{"compound": "K2NiF4-type Ca2SiO4", "space_group": "I4/mmm", "system": "Pb substituting for Si, 1 in 5", "method": "r2SCAN", "energy of substitution [eV]": 8.49}
{"compound": "niobium molybdenum nitride (NbMoN)", "space_group": "P3m1, trigonal", "system": "neutral v_{Nb}, cell size N_atoms = 27", "method": "PBEsol", "N(E) within ~0.4 eV of EF [states/eV per atom]": 0.487}
{"compound": "RbSbO₂(001)", "space_group": "C2/c, monoclinic", "system": "t_film = 4.7 Å", "method": "HSE06", "theoretical VBM–CBM gap [eV]": 3.62}
{"compound": "potassium cadmium tin sulfide (K₂CdSnS₄)", "space_group": "C2, monoclinic", "system": "(100) slab, t_film = 14.2 Å", "method": "HSE06", "theoretical VBM–CBM gap [eV]": 2.89, "observed": "bulk K2CdSnS4 (monoclinic): band gap 2.2 eV"}
{"compound": "CaBiS2Br", "space_group": "C2/m", "system": "Cl substituting for S (4-fold site), 1 in 12", "method": "HSE06", "theoretical largest spacing between adjacent energy levels near the Fermi level [eV]": 2.494, "theoretical energy gap between occupied and unoccupied states [eV]": 0.000}
{"compound": "mercury zinc telluride (HgZn₂Te₃)", "space_group": "Cc, monoclinic", "method": "MACE-MPA-0 (machine-learned potential)", "bulk modulus K [GPa]": 41}
{"compound": "barium bismuth tantalum oxide (Ba₂BiTaO₆)", "space_group": "R3̄, rhombohedral", "method": "revPBE0", "theoretical largest spacing between adjacent energy levels near the Fermi level [eV]": 4.378, "theoretical energy gap between occupied and unoccupied states [eV]": 4.378, "observed": "Ba2BiTaO6 (R-3): band gap 3.2 eV (film, 40 nm, optical absorption)"}
{"compound": "Rb₄ZnCdPbSn", "space_group": "Cm, monoclinic", "method": "r2SCAN", "VRH shear modulus G [GPa]": 6.49, "Young's modulus (Voigt–Reuss–Hill average) [GPa]": 16.77, "highest Γ-point phonon frequency of the simulation cell [1/cm]": 208.1, "energy of mixing ΔE_mix (reference states: Rb₄Zn₂PbSn and Rb₄Cd₂PbSn, both in space group Amm2) [meV atom⁻¹]": 2.186, "ν (Hill average)": 0.293, "speed of sound (longitudinal, polycrystalline) [km/s]": 2.277}